DFT results

C54 TiSi2 (Fddd) / PBEsol / atomic volume 13.8 Å3/atom; vs expt.: volume = 14.14 Å³/atom (diffraction)
monoclinic hafnium molybdenum titanium oxide (HfMoTi2O8) (C2/m, no. 12) / PBEsol / enthalpy of formation -2.92 eV atom⁻¹
cubic Li3Sb (lithium antimonide) (Fm-3m, no. 225), +2.4% (111) biaxial strain / PBE / hole effective mass (harmonic mean over directions) 0.282 m₀ / strain energy 5.319 meV/atom / mean in-plane stress (negative in compression) 2.068 GPa
CrZrCN (P4/mmm) / PBEsol / lowest optical-branch frequency at the BZ center (negative for an imaginary mode) 115.5 cm^-1
Ti3SeS2 (P-6m2), +1% uniaxial strain along [0001] / PBE / strain energy 1.113 meV/atom / applied uniaxial stress (σ > 0 for tension) 2.439 GPa
monoclinic magnesium aluminum nitride (Mg3Al2N4) (C2/c, no. 15), -1.5% (010) biaxial strain / PBEsol / maximum first-shell bond length around nitrogen 2.308 Å / ε⊥ (normal to the (010) plane) 1.420 %
trigonal lead germanide (PbGe3) (P3m1, no. 156) / PBE+D3(BJ) / Debye temperature derived from elastic moduli 219.9 K
HfAlB4 (Pmmm) / PBE / density 7.425 g/cm3 / avg. NN distance rNN 1.983 Å / unit-cell edge length a 3.093 Å / lattice parameter b 3.395 Å / unit-cell parameter c 5.297 Å / average nearest-neighbor distance at the 12-coordinate Hf site 2.468 Å
rhombohedral F2H2LiY (R3m, no. 160) / PBE+D3(BJ) / enthalpy of formation -1.98 eV atom⁻¹
tetragonal CoCuIn2 intermetallic (P4/mmm, no. 123) / SevenNet-0 (machine-learned potential) (remark: not the ground state; doubtful: it relaxed to a cell whose proportions differ from the given one's by over 8%) / lowest optical-branch frequency at the BZ center (negative for an imaginary mode) 84.08 cm^-1
cubic ordered NaTa0.5Nb0.5O3 (Fm-3m, no. 225) / PBEsol (remark: without LO-TO splitting) / maximum zone-center phonon frequency (no LO-TO splitting) 954 cm^-1
hexagonal TaGe2 (tantalum digermanide) (P6_222, no. 180), uniaxially strained by +0.5% along [0001] / PBEsol / atomic volume 15.9 Å3/atom; vs expt.: unstrained TaGe2 (P6222): volume = 15.79 Å³/atom (diffraction)
trigonal potassium zirconium tungsten chloride (K2ZrWCl6) (P-3m1, no. 164) / HSE06@PBE / calculated band gap 0.82 eV
orthorhombic Ho2GdNi2Ga9 intermetallic (Immm, no. 71) / PBE+U / enthalpy of formation -0.56 eV atom⁻¹
Ti2MoAlC2 (P63mc), -1% biaxial strain in the (11-20) plane / r²SCAN / unit-cell edge length a 3.024 Å / unit-cell parameter c 18.34 Å / density 5.505 g/cm3 / avg. NN distance rNN 2.201 Å / shortest center-to-vertex distance in the C coordination polyhedron 2.061 Å / maximum first-shell bond length around carbon 2.194 Å
rock-salt PbSe (Fm-3m) / GFN1-xTB (tight binding) / speed of sound (longitudinal, polycrystalline) 4.208 km/s / aggregate shear-wave velocity VS 2.309 km/s / Debye temperature derived from elastic moduli 258.8 K; vs expt.: longitudinal speed of sound = 3200 m/s (300 K, ultrasonic pulse-echo), transverse speed of sound = 1760 m/s (NaCl type), Debye temperature = 138 K (cubic, single crystal)
Sc2BiO4Br (P4/mmm) / GW (G₀W₀@PBEsol) / calculated band gap 3.88 eV
trigonal mercury manganese telluride (HgMn3Te4) (P-3m1, no. 164), NSP calculation / PBE / density of states N(E) averaged over approximately EF ± 0.4 eV 1.103 states/eV per atom
cubic NaI (sodium iodide) (Fm-3m, no. 225) / r²SCAN / melting temperature 871.7 K; vs expt.: melting point = 651 °C (cubic)
BaCrO2 (P4/mmm), -3% biaxial strain in the (001) plane, other dimensions held / PBE / avg. NN distance rNN 2.141 Å / shortest center-to-vertex distance in the Ba coordination polyhedron 2.757 Å / maximum first-shell bond length around barium 2.757 Å
trigonal WNbAl10 intermetallic (P312, no. 149), uniaxially strained by -1% along [0001] / vdW-DF (remark: doubtful) / density of states N(E) averaged over approximately EF ± 0.4 eV 0.292 states/eV per atom
tetragonal ordered Mg0.5Zn0.5O (P-4m2, no. 115), -2.4% (110) biaxial strain / PBE+D3(BJ) / atomic volume 11.8 Å3/atom
Mg2GeO4 (Fd-3m), +2% biaxial strain in the (110) plane, other dimensions held / PBEsol / calculated minimum direct energy gap 2.867 eV; vs expt.: Mg2GeO4 (spinel, Fd-3m): optical gap = 5.1 eV (film, spectroscopic ellipsometry)
MoSSe, sheet, +1.2% uniaxial strain along a shortest lattice vector / PBE / strain energy 1.362 meV/atom / 2D uniaxial stress σ (positive in tension) 1.289 N/m